tetragonal CdZn₃O₄ (No. 115) / LDA / electron effective mass 0.08 m_e
tetragonal NbVC₂ (No. 123) / PBEsol / elastic Debye temperature 853.1 K
tetragonal HfZr₄N₅ (No. 87) / MACE-MPA-0 (machine-learned potential) / formation energy -1.8 eV/atom
Na4RuIrO6 (C2), at 6 GPa / r2SCAN+rVV10 / calculated band gap 0.4 eV
monoclinic Cd₂InAl₃O₈ (No. 8) / PBEsol / formation energy -2.2 eV/atom
monoclinic MoCrSi₂ (No. 4), -0.8% (100) biaxial strain / TPSS / density of states within about 0.2 eV of the Fermi level 0.862 states/eV per atom
monoclinic Hf₃GeO₈ (No. 10) / PBE / density 8.426 g/cm³ / mean distance to the nearest neighbour 2.018 Å / lattice constant a 4.774 Å / lattice constant b 3.177 Å / lattice constant c 9.566 Å / β of the conventional cell 90.91 °
Ti2NbVO8 (Pmmm) / LDA (remark: doubtful: it includes the strain energy of another functional's geometry) / formation energy -3.1 eV/atom
trigonal InGaN₂ (No. 156), +1.5% (112̄0) biaxial strain / PBE / lattice constant a 3.428 Å / lattice constant c 5.645 Å / density 6.223 g/cm³ / mean distance to the nearest neighbour 2.030 Å / shortest distance from Ga to its first shell of neighbours 1.964 Å / longest distance from Ga to its first shell of neighbours 2.078 Å
LuRbTe2 (I4/mcm) / PBEsol / electron effective mass 0.84 m_e
tetragonal Sn₂CO₂ (No. 119) / revPBE+D3(BJ) / volume 15 Å³/atom
tetragonal CaIn₂Si₂ (No. 99) / PBE+D4 / lowest optical phonon at the zone centre (negative if imaginary) 46.18 cm⁻¹
YTiO3 (R-3c) / LAK / density of states within about 0.2 eV of the Fermi level 0.152 states/eV per atom / spin polarisation near the Fermi level 99.95 % / largest spin moment on one atom 0.840 μB [experiment: YTiO3 (Pnma): ordered moment 0.753 μB (for Ti, the component along the 7.6 Å axis, at 2 K, by neutron diffraction, on a powder)]
TiMo3Fe8 (P3m1), -0.5% uniaxial strain along [0001] / EAM (force field) / volume 13 Å³/atom
tetragonal Ca₃H₂I₄ (No. 139), under 6 GPa / PBEsol / calculated smallest direct gap 1.719 eV
molybdenum(IV) telluride, isolated sheet / PBE (remark: without LO-TO splitting) / highest zone-center phonon 281 cm-1
hexagonal Zn₄Ga₂O₇ (No. 194) / MACE-MPA-0 (machine-learned potential) / bulk modulus 147 GPa
hexagonal NbWTe₄ (No. 187), +1% (0001) biaxial strain / rev-vdW-DF2 / lattice constant a 3.637 Å / lattice constant c 13.79 Å / density 8.274 g/cm³ / mean distance to the nearest neighbour 2.776 Å / shortest distance from W to its first shell of neighbours 2.754 Å / longest distance from W to its first shell of neighbours 2.754 Å
monoclinic Ca₂WMoO₈ (No. 5) / PBE / shortest distance from W to its first shell of neighbours 1.810 Å / longest distance from W to its first shell of neighbours 1.891 Å
Mo₂GeO₂, isolated sheet / MS2 / density of states within about 0.2 eV of the Fermi level 0.880 states/eV per atom
hexagonal disilver oxide (No. 164) / RPBE / volume 16 Å³/atom [experiment: Ag2O (Pn-3m): volume 17.50 Å³/atom (diffraction)]
tetragonal SiS2 (I-42d), on the lattice of GeS2 / HSE06 / calculated smallest direct gap 4.117 eV
trigonal TaWMo₂Te₈ (No. 156) / vdW-DF2 / density of states within about 0.4 eV of the Fermi level 0.253 states/eV per atom
rhombohedral SnIn₂ZrO₆ (No. 155) / PBE / hole mass (harmonic mean over directions) 1.858 m_e